DFT results

MS-PBEl predicts that monoclinic CaSnSe₂ (C2/m) has a volume of 27.4 Å³/atom.

DFT (PBEsol) predicts that cubic VCo (Pm3̄m) has a volume of 11.7 Å³/atom.

In experiments on Sr2AuN (Cmcm), the volume is 23.61 Å³/atom (diffraction). r2SCAN meta-GGA predicts that rhombohedral Sr₂AuN (R3̄m) has a volume of 24.3 Å³/atom.

In the lab, unstrained S (Fddd) shows a volume of 25.76 Å³/atom (298 K, diffraction). rVV10 gives trigonal S (sulphur) (P3₂21) ([0001] axis strained uniaxially by +1.5%) (remark: doubtful: it relaxed to a cell whose proportions differ from the given one's by over 8%) a volume of 24.1 Å³/atom.